Calculated properties

Ni-Au-In compound NiAuIn in Imma by BLYP → energy of formation -0.07 eV per atom
Mg2ScAg in P4/mmm by r2SCAN-L → density of states within about 0.4 eV of the Fermi level 0.718 states/eV per atom
barium ruthenium fluoride BaRuF6 in R-3m by optPBE-vdW → bulk modulus 55 GPa
tin zinc selenide SnZnSe2 in R3m, 1 GPa by rVV10 → lowest optical phonon at the zone centre (negative if imaginary) 33.76 cm⁻¹
Pb6S3Se2Te in C2/m by DFT (r2SCAN) → volume 28.9 Å³ per atom
Mg-Cd-Sc-Zn compound MgCd2Sc6Zn3 in Cmmm by DFT (r2SCAN) → energy of formation -0.34 eV per atom
double perovskite Ba2ScNbO6 in Fm-3m by DFT (PBEsol) → volume 13.7 Å³ per atom
iridium sulfide IrS2 in P42/mnm by WC → density of states within about 0.2 eV of the Fermi level 0.942 states/eV per atom
W-Pt-Ni compound WPt2Ni in I-4m2, same cell size and shape as TaPt2Ni by N12 → density of states within about 0.2 eV of the Fermi level 0.693 states/eV per atom, mean Fermi velocity 3.747 10⁵ m/s, largest spin moment on one atom 0.000 μB
Ti-Au-Ag compound Ti2Au3Ag in P4mm by hybrid DFT (HSE06) (remark: doubtful: it includes the strain energy of another functional's geometry) → energy of formation -0.33 eV per atom
α-Si3N4 in P31c, +4.5% (11-20) biaxial strain, out-of-plane dimension fixed by GFN1-xTB (tight binding) → calculated band gap 4.36 eV [measured: unstrained Si3N4 (P31c): optical gap 5.6 eV (powder, diffuse reflectance edge)]
ordered Ba0.5Sr0.5Te in R-3m, uniaxial ε_[11-20] = +3%, ε_⊥ = 0 by DFT (PBEsol) (remark: without LO-TO splitting) → top optical phonon 129 cm⁻¹
Sr2ScNbO6 in Fm-3m, on the lattice of Sr2AlNbO6 by DFT (PBEsol) (remark: without LO-TO splitting) → top optical phonon 993 cm⁻¹
SrBeAsH in P3m1 by DSH → calculated band gap 2.31 eV
calcium bismuth oxide Ca4Bi6O13 in Amm2 by DFT (PBEsol) → calculated band gap 1.81 eV [measured: band gap 2.82 eV (powder, diffuse reflectance)]
NaGeCl3 in R3c, +0.75% isotropic strain within the (0001) plane by GAM → static permittivity 5.7